C5Cl3MnO5Sn (P21/c): calculated and measured properties

### Volume
| source | value | notes |
|---|---|---|
| rVV10 | 19.18 Å³/atom | calculated |
| r2SCAN+rVV10 | 18.81 Å³/atom | calculated |
| expt. | 20.69 Å³/atom | diffraction |